Formula, Space group, experimental value, Method, Result
cubic MnCo3, Pm-3m, "Co0.75Mn0.25 (alloy, Fm-3m): saturation moment per atom = 0.5 μB (magnetisation)", OFR2, total magnetic moment per atom 1.40 μ_B/atom
trigonal WSi5C6, P3m1, -, r2SCAN, lowest q = 0 optical phonon frequency ν_opt (minus sign if imaginary) 81.60 cm^-1